{"formula": "scheelite-type SrMoO4", "sg": "I41/a", "xc": "RPBE", "static permittivity": 11.7, "measured": "static permittivity = 9.49 (ceramic, microwave frequency)"}
{"formula": "monoclinic Ba3V4O13", "sg": "C2/c, no. 15", "xc": "HSE06", "static permittivity": 10.4, "measured": "static permittivity = 9.6 (polycrystal, microwave dielectric measurement)"}
{"formula": "Ca3Al2Si3O12 garnet", "xc": "HSE06", "static permittivity": 8.8, "measured": "static permittivity = 7.6 (grossularite garnet)"}
{"formula": "rock salt silver bromide", "sg": "Fm-3m, no. 225", "xc": "RPBE", "static permittivity": 30.6, "measured": "static permittivity = 13.1 (rock-salt, at 1 MHz)"}
{"formula": "TmFeO3", "sg": "Pnma", "xc": "r2SCAN+rVV10, with HSE06's ε∞", "static permittivity": 27.0}
{"formula": "BIBO (bismuth triborate)", "xc": "revPBE", "remark": "it relaxed far from the starting structure", "static permittivity": 8.2, "measured": "static permittivity = 12 (α, single crystal, 298 K, component eps11, constant stress)"}
{"formula": "neodymium aluminate perovskite", "sg": "R-3c, no. 167", "xc": "HSE06", "static permittivity": 23.9, "measured": "static permittivity = 22 (powder, microwave permittivity)"}
{"formula": "rock-salt KCl", "sg": "Fm-3m", "xc": "LDA", "static permittivity": 4.7, "measured": "static permittivity = 4.8 (NaCl structure, 294 K, at 1 MHz)"}